Simulation summary

dialuminum trisulfide (Imm2) | DFT (r2SCAN) | high-frequency dielectric constant ε∞ (r2SCAN): 4.45
AlKTe₂ (I4̄2d) | r²SCAN+rVV10 | volume per atom: 35.2 A^3/atom
BeGaBO4 (I-4) | DFT (r2SCAN) | volume per atom: 8.6 A^3/atom
Mg2C3 (Pnnm) | r²SCAN+rVV10 | ΔEf: 0.06 eV per atom [experimental value: formation enthalpy 79.5 kJ/mol (quoted from the NIST-JANAF tables)]
Ni₃Zn₂O₈ (P6₃mc) | r²SCAN+U+rVV10 | volume per atom: 9.6 A^3/atom
MgAgF₅ (P1̄) | DFT (r2SCAN) | theoretical electronic band gap: 1.62 eV
Cd2TeS (P-4m2) | G0W0 with spin-orbit coupling | theoretical electronic band gap: 1.31 eV
MgCaNH (Pmmn) | DFT (r2SCAN) | mass density: 2.36 g/cm3 | atomization energy per atom: 3.61 eV per atom
hexagonal tantalum diboride, spin-orbit: if heavy | the Boltzmann equation for a metal (on r²SCAN's electron-phonon coupling, with PBEsol's spin-orbit correction) | phonon-limited electrical resistivity at 300 K: 12.86 μΩ cm | ρph(300 K) along the best-conducting direction (r2SCAN, SOC-corrected where applicable): 12.50 μΩ cm | resistivity along the most resistive direction divided by that along the least resistive (r²SCAN, any spin-orbit correction included): 1.04 | electronic mean free path ℓ at T = 300 K from r²SCAN, with any spin–orbit coupling correction included: 5.3 nm | electron Drude lifetime τD at T = 300 K from r2SCAN, with spin–orbit correction if any: 4.6 fs | r2SCAN resistivity of a square wire of width 8 nm at 300 K, including any spin-orbit correction: 19.4 μΩ cm [experimental value: resistivity 14 μΩ cm]
SnHgCs₂Te₄ (P4/nbm) | DFT (r2SCAN) | high-frequency dielectric constant ε∞ (r2SCAN): 6.83
lanthanum chromate(V) (P2₁/c) | r²SCAN+U | ΔEf: -2.79 eV per atom
ZrMg₂Dy₄GeO₁₂ (P1̄), gap: G0W0 | the Bethe-Salpeter equation (on r²SCAN's bands) | Eb^BSE (lowest singlet exciton): 1.026 eV | E(first bright exciton) − E(S1): 0.000 meV | splitting between the lowest singlet and the first non-dark singlet: 0.000 meV | total oscillator strength of the lowest bright exciton: 0.12 per nm³ | oscillator strength of the first bright exciton along its strongest polarization direction: 0.4 per nm³ | ΔEST: 150.9 meV
lanthanum orthochromite (001) (Pnma) | DFT (r2SCAN) | surface formation energy: 1.60 J/m2
AlAu₅Ba₁₀ (111) (Fmm2) | DFT (r2SCAN) | surface formation energy: 0.39 J/m2
Be₄Mn (R3̄m) | DFT (r2SCAN) | maximum local magnetic moment: 2.38 Bohr magnetons | magnetization: 0.00 T | magnitude of the spin polarisation of the Fermi-level density of states: 0.00 %
ReW₃TaHf (R3m) | DFT (PBEsol) | magnetic moment: 0.00 Bohr magnetons per atom
AlFe₈TaTi₃Si₃ (Pm3̄m) | DFT (r2SCAN) | modulus of rigidity (G): 166 GPa | tensile modulus: 406 GPa
Mn3Co4Ge6 (Cmm2) | DFT (r2SCAN) | maximum local magnetic moment: 3.99 Bohr magnetons | magnetization: 0.70 T | magnitude of the spin polarisation of the Fermi-level density of states: 16 % | lowest energy among non-FM spin configurations, referenced to FM: 8 meV per magnetic atom
Zr₃Y₂N₆ (C2/m) | hybrid DFT (HSE06) | theoretical electronic band gap: 1.50 eV
OI-hafnium(IV) oxide, temperature: 300, mass of: Hf, mass: 91.2 | Boltzmann equation in r²SCAN, with Hf's mass set to 91.2 | average lattice thermal conductivity at 300 K (BTE, r2SCAN) with the atomic mass of one element changed: 13.84 W m-1 K-1 | lattice thermal conductivity along the most conductive direction at 300 K (BTE, r2SCAN, atomic mass of one element changed): 14.92 W m-1 K-1 | r2SCAN BTE phonon thermal conductivity κph in the direction of poorest heat conduction at 300 K, with one element assigned a different mass: 12.29 W m-1 K-1 | ratio of maximum to minimum directional lattice thermal conductivity at 300 K from the Boltzmann transport equation with r2SCAN and an altered atomic mass for one element: 1.21 | orientationally averaged lattice thermal conductivity κl at 300 K with monoisotopic elements and mass substitution on one species (Peierls–Boltzmann equation, r2SCAN): 13.91 W m-1 K-1 | average frequency-normalised phonon broadening at 300 K from Boltzmann transport in r2SCAN with a modified mass for one element: 1.44 %
Cs11BaYZr5As12 (P1) | hybrid DFT (HSE06) | theoretical electronic band gap: 1.21 eV
AuPt₂O₆ (P4₂/mnm) | DFT (r2SCAN) | theoretical electronic band gap: 0.00 eV
ordered Ba₁.₈₇₅Sr₀.₁₂₅BiAlO₆ (R3m) | DFT (r2SCAN) | mass density: 7.21 g/cm3 | ΔE vs. competing phases: 122 meV/atom | atomization energy per atom: 5.06 eV per atom
potassium aurate(III) (Pmmm), temperature: 300 | Boltzmann equation in r²SCAN | lattice thermal conductivity (κxx + κyy + κzz)/3 at 300 K (r2SCAN, BTE): 11.42 W m-1 K-1 | lowest directional κL at 300 K (r2SCAN): 2.13 W m-1 K-1 | κL,max/κL,min (r2SCAN, 300 K): 13.8 | mean relative phonon linewidth at 300 K (r2SCAN): 2.3 % | fraction of the phonon thermal conductivity carried by interband tunneling at 300 K (r2SCAN BTE): 1.28 %
Ta₃Sc₂DyN₆ (P6₃/mcm) | DFT (r2SCAN) | bulk modulus B0: 282 GPa
SnPbGeTe₃ (Cm) | hybrid DFT (HSE06) | theoretical minimum vertical gap between the valence and conduction bands: 0.76 eV
MoTaSm₅O₁₂ (C2) | DFT (r2SCAN) (remark: without LO-TO splitting) | highest optical phonon frequency at Γ: 774 cm^-1
KB₃Se₅ (P2₁) | r²SCAN+rVV10 | mass density: 3.61 g/cm3 | atomization energy per atom: 4.13 eV per atom
NaLa3RuO6 (R-3c) | DFT (PBEsol) | modulus of rigidity (G): 63 GPa | tensile modulus: 167 GPa
Hf₂BO₈P (I4̄m2) | hybrid DFT (HSE06) | theoretical minimum vertical gap between the valence and conduction bands: 6.29 eV | bandgap calculated with spin–orbit coupling (SOC): 5.80 eV
Co₂KAs₂ (I4/mmm) | DFT (r2SCAN) | room-temperature resistivity: 23.3 μΩ cm
ordered Hg₀.₂₅Zn₀.₇₅Te (I4̄2m), carriers: both | hybrid DFT (HSE06) | smallest principal electron effective mass (HSE06): 0.10 mₑ | effective mass m* of electrons along the axis of largest mass from the HSE06 hybrid functional: 0.11 mₑ | conduction-band DOS effective mass from HSE06: 0.10 mₑ | assured DOS mass md* for electrons from HSE06: 0.10 mₑ | Nv*K* (electrons, HSE06): 0.9 | assured electron complexity factor (HSE06): 0.9